HSE06 hybrid DFT gives Rb₃NbS₄ (space group I4̄3m, cubic) a computed minimum direct band gap of 3.22 eV.
DFT (PBE) predicts that CsBaCl₃ (space group Pnma, orthorhombic) has a computed minimum direct band gap of 5.17 eV.
DFT (PBE) gives HfGeTe4 (space group Cmc21) a computed minimum direct band gap of 0.56 eV.
HSE06 hybrid DFT predicts that CuMgVO₄ (space group Cmcm, orthorhombic) has a computed minimum direct band gap of 2.84 eV.
PBE0 predicts that KSbF6 (space group F-43m) has a computed minimum direct band gap of 8.78 eV, a ρ of 2.77 g/cc and a ΔE vs. competing phases of 56 meV atom⁻¹. Experiment gives KSbF6 (cubic, Ia-3) a density of 3.457 g/cm³.
HSE06 hybrid DFT predicts that AgMg₂F₇ (space group P1̄, triclinic) has a computed minimum direct band gap of 3.58 eV.
r2SCAN+rVV10 gives RbSc₂NTe₂ (space group P4/mmm, tetragonal) a computed minimum direct band gap of 0.64 eV.
HSE06 hybrid DFT predicts that Ba₃BiO₃Br₃ (space group Pnma, orthorhombic) has a computed minimum direct band gap of 4.98 eV.
HSE06 hybrid DFT gives RbPbF₃ (space group Pnma, orthorhombic) a computed minimum direct band gap of 5.44 eV.
r2SCAN meta-GGA predicts that LiDyS₂ (space group R3̄m, rhombohedral) (remark: 4f levels left out) has a computed minimum direct band gap of 2.96 eV.
HSE06 hybrid DFT predicts that BaPtCl₆ (space group P6₃/m, hexagonal) has a computed minimum direct band gap of 2.97 eV.
r2SCAN+rVV10 gives Nd₄O₅(O₂)₂ (space group C2/m, monoclinic) (remark: 4f levels left out) a computed minimum direct band gap of 1.10 eV.
r2SCANh gives cubic AgNbO₃ a computed minimum direct band gap of 2.81 eV, a ρ of 6.70 g/cc and a ΔE vs. competing phases of 37 meV atom⁻¹. In the lab, AgNbO3 (Pbcm) shows a band gap of 2.8 eV (polycrystal, UV-vis absorption). In the lab, AgNbO3 (phase not stated) shows a density of 6.8 g/cm³ (theoretical (X-ray) density).
HSE06 hybrid DFT gives Ra₃Ba₂Zr₃O₁₁ (space group P4mm, tetragonal) a computed minimum direct band gap of 4.78 eV.
HSE06 hybrid DFT gives Tl₃CdSbO₅ (space group P1̄, triclinic) a computed minimum direct band gap of 2.66 eV.
HSE06 hybrid DFT gives rhombohedral CsGeBr₃ a computed minimum direct band gap of 1.37 eV.
r2SCAN0 predicts that LiCaF3 (space group C2221) has a computed minimum direct band gap of 10.82 eV, a ρ of 2.94 g/cc and a ΔE vs. competing phases of 80 meV atom⁻¹.
r2SCAN meta-GGA predicts that K₂AgFeF₆ (space group Fm3̄m, cubic) has a computed minimum direct band gap of 1.32 eV.
r2SCANh predicts that HgWO₄ (space group C2/c, monoclinic) has a computed minimum direct band gap of 3.88 eV, a ρ of 9.14 g/cc and a ΔE vs. competing phases of -38 meV atom⁻¹. Experimentally, it has a density of 9.212 g/cm³ (monoclinic).
HSE06 hybrid DFT gives NaYS₂ (space group P6₃mc, hexagonal) a computed minimum direct band gap of 4.11 eV, a ρ of 3.19 g/cc and a ΔE vs. competing phases of 26 meV atom⁻¹.
HSE06 hybrid DFT gives YPaO₄ (space group C2/m, monoclinic) a computed minimum direct band gap of 4.87 eV.
HSE06 hybrid DFT predicts that GaAlF4 (space group P4/mbm) has a computed minimum direct band gap of 4.88 eV.
r2SCAN meta-GGA gives Rb₂Ba₂(O₂)₃ (space group I2₁3, cubic) a computed minimum direct band gap of 3.55 eV.
r2SCAN+U predicts that normal spinel ZnFe₂O₄ has a computed minimum direct band gap of 1.91 eV. In the lab, it shows a smallest direct gap of 2.3 eV (spinel, optical).